DFT results

Q: What does HSE06@PBE give for AgSbO₂ (space group P4mm)?
A: The calculated minimum direct band gap is 2.369 eV.

Experiment gives ZrO2 (P21/c) a smallest direct gap of 5.3 eV (monoclinic, electron energy loss spectroscopy).
Task: estimate the PBEsol result for monoclinic ZrO₂.
Answer: calculated minimum direct band gap 3.657 eV

Measurements on TiO2 (P42/mnm) find a smallest direct gap of 3.2 eV (rutile).
Q: What does HSE03 give for rutile TiO₂ (space group P4₂/mnm)?
A: The calculated minimum direct band gap is 3.043 eV.

Experimentally, Al2SiO5 (Pnma) has a band gap of 9.1 eV (single crystal, XPS valence edge plus core-level electron energy loss onset).
Q: What does mBJ give for Al₂SiO₅ (space group Cmcm)?
A: The calculated minimum direct band gap is 7.627 eV.

Task: estimate the PBE0 result for ZrSiO₄ (space group F4̄3m).
Answer: calculated minimum direct band gap 7.265 eV

Experimentally, GaZnInO4 (R-3m) at ambient pressure has a band gap of 3.5 eV (single crystal).
Task: estimate the HSE06 result for GaZnInO₄ (space group R3m) (at a pressure of 7.5 GPa).
Answer: calculated minimum direct band gap 3.181 eV

Task: estimate the PBEsol result for MgCd₂O₃ (space group P3m1) (at a pressure of 16 GPa) (remark: doubtful: the gap is so narrow that the bands may be crossed or inverted).
Answer: calculated minimum direct band gap 0.142 eV

When SbK3 (Fm-3m) is measured, the band gap is 1.4 eV (cubic, p-type).
Task: estimate the HSE06@PBE result for cubic SbK₃.
Answer: calculated minimum direct band gap 1.353 eV